Crystal & Space group & System & lab value & Method & Result \\
\hline
Si2CGe & P3m1 & - & - & LAK & mean atomic volume 15.7 A^3/atom \\
rhombohedral NbTaCSi & R3m, #160 & - & - & LAK & density of electronic states g(E) within roughly 0.2 eV on either side of the Fermi level 0.628 states/eV per atom; Fermi-surface average of v_F 4.938 10⁵ m/s \\
trigonal zirconium ditelluride (ZrTe₂) & P3̄m1, #164 & (0001) biaxial strain, ε = +1.5% & - & PBE+D3(BJ) & softest optical mode frequency at q = 0 (negative if unstable) 101.0 1/cm \\
Ca2NF & P-3m1 & - & - & LAK & softest optical mode frequency at q = 0 (negative if unstable) -36.57 1/cm \\
rocksalt niobium(IV) carbide & Fm3̄m, #225 & - & shear modulus 198 GPa (room-temperature experiment of Brown et al. 1966), Young's modulus 580 GPa, C11 620 GPa (rock salt, single crystal), C12 200 GPa (rock salt, single crystal), C44 150 GPa (rock salt, single crystal), Poisson's ratio 0.21 (fcc) & MACE-MPA-0 (machine-learned potential) & Hill-averaged shear modulus G_H 176.4 GPa; Hill Young's modulus E_H 450.1 GPa; elastic stiffness c11 663.6 GPa; elastic stiffness c12 170.2 GPa; elastic stiffness c44 140.6 GPa; polycrystalline Poisson's ratio ν (Hill average) 0.276 \\
orthorhombic MgPb₂S₂Se & Immm, #71 & (001) biaxial strain, ε = -2.4% & - & PET-MAD-S 1.6 (machine-learned potential) & strain energy 9.411 meV atom⁻¹; average in-plane normal stress (+ tensile, − compressive) -2.637 GPa \\
orthorhombic zirconium cobalt hydride (ZrCoH₃) & Cmcm, #63 & - & - & MACE-MPA-0 (machine-learned potential) & ΔH_f -0.47 eV atom⁻¹ \\
Cs5Cl3Br2 & Cmmm & - & - & PBE0@PBE & calculated minimum direct energy gap 6.844 eV \\